Calculated properties

Within HSE06, the (001) B20 osmium monosilicide surface (film 4.8 angstroms in thickness) is found to have an electron work function of 5.30 eV.

Within PW91, WAl<sub>4</sub> (#87) is found to have a mean density of states in a window of roughly ±0.4 eV centred on E<sub>F</sub> of 0.459 states/eV per atom.

Within PBE, Zn<sub>Mg</sub> in LaMg<sub>2</sub>Al<sub>3</sub> (#191) (site fraction 1/12) is found to have a mean density of states in a window of roughly ±0.4 eV centred on E<sub>F</sub> of 0.447 states/eV per atom.

A neutral Si vacancy (site 2 of 2) in alpha-Si3N4 (P31c) (28-atom cell) was studied in PBEsol (remark: doubtful), where its highest spin magnetic moment among all atomic sites equals 0.318 μB.

Within PBE, a neutral Si interstitial in trigonal BaSi2 (P-3m1) (54-atom cell) is found to have a mean density of states in a window of roughly ±0.4 eV centred on E<sub>F</sub> of 0.365 states/eV per atom.

Within PBEsol, neutral V<sub>F</sub> (site 3 of 3) in CuSnF<sub>6</sub> (#2) (32-site supercell) is found to have a net magnetic moment of the simulation cell (spin only) of 3 μB and a highest spin magnetic moment among all atomic sites of 0.637 μB.

NiIr<sub>3</sub> (#221) was studied in SevenNet-l3i5 (machine-learned potential), where its mean atomic volume equals 13.6 A^3/atom.

Within SevenNet-l3i5 (machine-learned potential), silica (#9) is found to have a mean atomic volume of 15.8 A^3/atom. In the lab, it shows a volume of 14.65 Å³/atom (diffraction).

ZrSnS<sub>3</sub>Se (#156) was studied in r2SCAN+D3(BJ), where its unit-cell edge length a equals 3.703 angstrom and its lattice parameter c equals 11.93 angstrom.

VNbCN (P3m1) was studied in TPSS, where its mean density of states in a window of roughly ±0.4 eV centred on E<sub>F</sub> equals 0.503 states/eV per atom.

A two-dimensional structure of Al<sub>5</sub>GaSe<sub>3</sub>S<sub>3</sub> was studied in PBE+D3, where its calculated electronic band gap equals 1.82 eV.

Within SevenNet-l3i5+D3(BJ) (machine-learned potential), BiSb3Se2Te4 (Cm) is found to have a mean atomic volume of 30.1 A^3/atom.